Computed values

According to r²SCAN, Cu2GeTe3(101) surface [Imm2, #44] has a surface formation energy of 0.32 J m⁻². According to HSE, KCsS [P4/nmm, #129] has a calculated bandgap energy of 3.42 eV. According to r²SCAN, MgHf2O5 [Cmcm] has a bulk modulus of 161 GPa. According to RPBE, Hf4CoGa [P4/mcc] has an E_ad of H using RPBE of -0.85 eV. At the r²SCAN level, Ti2Si(21-31) surface [P-62m, #189] shows a surface formation energy of 2.37 J m⁻². According to r²SCAN, AlTi4C3 [P63/mmc, #194] has a G-modulus of 149 GPa and a Young's modulus of elasticity of 352 GPa. According to r2SCAN+rVV10, ZrTl2I6 [R-3, #148] has a magnetic moment per atom of 0.00 Bohr magnetons per atom. At the r²SCAN level, V2Hf2C3 [C2/m, #12] shows a G-modulus of 152 GPa and a Young's modulus of elasticity of 370 GPa. According to r²SCAN, GaCo3Mn2 [Cmmm, #65] has a ρ_calc of 8.36 g/cm³, a formation energy with respect to competing phases of 45 meV atom⁻¹, an energy of cohesion of 4.08 eV per atom and a DOS at the Fermi level of 0.43 per eV per atom. According to r²SCAN, BeP2(103) surface [I41/amd, #141] has a work function Φ of 5.18 eV. At the HSE level, MgAl(HPO4)(PO4)·2H2O [P21, #4] shows a calculated min. direct gap of 7.36 eV. At the r²SCAN level, V2CaO6 [C2/m, #12] shows a G-modulus of 43 GPa and a Young's modulus of elasticity of 106 GPa. According to r²SCAN, RhYSi [Pnma, #62] has a mean atomic volume of 18.0 Å3/atom. At the HSE level, Al2MgSiN4 [I-42m, #121] shows a magnetic moment per atom of 0.00 Bohr magnetons per atom. At the r²SCAN level, Pd4Mg8Ca(100) surface [I4/mmm, #139] (remark: on the Mg side of (100), next to Pd) shows an energy barrier for dissociating gaseous H2 on the surface (r²SCAN) of 0.186 eV, an E_ads(dissociated H2, adjacent fragments, r2SCAN) of -0.62 eV and an E_TS for H2 dissociation in r2SCAN of 0.19 eV. According to r²SCAN, layered perovskite TiLaNaO4(001) surface has a surface formation energy of 0.45 J m⁻². At the r²SCAN level, a Co interstitial in Gd2Si2O7 [P21/c, #14] shows an E_bind (single Co interstitial) of -4.04 eV, a ΔV_rel(Co_i) of 17.2 Å3 and a change in total cell magnetisation on addition of one cobalt atom of 1 Bohr magnetons. According to r2SCAN+rVV10, the (001) surface of AgIn2AsSe2 [I-4m2] has an ionization energy of 5.34 eV. According to r²SCAN, Rh2Sc3Y2(20-1) surface [C2/c, #15] has a surface formation energy of 1.33 J m⁻². Experimentally, WMn3O6 (R-3) has a volume of 11.96 Å³/atom (diffraction). According to r2SCAN+U, WMn3O6 [R3, #146] has a mean atomic volume of 11.5 Å3/atom. According to r²SCAN, Pd2Mg(013) surface [Pnma, #62] has a surface formation energy of 1.37 J m⁻². According to r2SCAN, of the electrons alone, at long wavelengths, Zr3GeO8 [I-42m] has an optical anisotropy Δn of 0.086 and an index of refraction (n) of 2.187. At the HSE level, BiKTe2 [R-3m, #166] shows a calculated min. direct gap of 1.89 eV. At the r²SCAN level, In3CuSb2Te2 [P-4m2, #115] shows a ρ_calc of 5.74 g/cm³, a formation energy with respect to competing phases of 11 meV atom⁻¹ and an energy of cohesion of 2.89 eV per atom.